Computed values

Pd2In3 [P-3m1] by r2SCANh => formation energy -0.62 eV/atom; vs lab value: formation enthalpy = -285 kJ/mol (300 K, high-temperature direct drop calorimetry)
C14 ZrAl2 [P63/mmc] by r2SCAN-L => formation energy -0.60 eV/atom; vs lab value: formation enthalpy = -162 kJ/mol (Knudsen effusion)
rock salt europium sulfide by r2SCANh => formation energy -2.47 eV/atom; vs lab value: formation enthalpy = -451.9 kJ/mol (cubic, 298 K)
Heusler Mn2VAl [Fm-3m] by optB86b-vdW => formation energy -0.32 eV/atom
BiSeI [Pnma] by DFT-PBE (remark: it relaxed far from the starting structure) => formation energy -0.42 eV/atom; vs lab value: formation enthalpy = -27.2 kcal/mol (vapour pressure measurement)
Pr2Te4O11 [C2/c] by DFT (LDA) => formation energy -2.07 eV/atom
NbBr5 (niobium pentabromide) [P-1] by B3LYP (remark: it relaxed far from the starting structure) => formation energy -1.06 eV/atom; vs lab value: NbBr5 (monoclinic): formation enthalpy = -556 kJ/mol (298 K)
Na3WO4Cl [P4/nmm] by revPBE => formation energy -2.03 eV/atom
delta-CsPbI3 [Pnma] by revPBE => formation energy -1.05 eV/atom; vs lab value: formation enthalpy = -538.9 kJ/mol (solution calorimetry in DMSO)
C14 HfMn2 [P63/mmc] by revPBE => formation energy -0.24 eV/atom; vs lab value: formation enthalpy = -61 kJ/mol, or -0.21 eV per atom (give or take 0.021, by direct synthesis calorimetry)
ureyite (NaCrSi2O6) by HSE06+D3 => formation energy -2.73 eV/atom
KEuGeS4 [P21] by BLYP => formation energy -1.16 eV/atom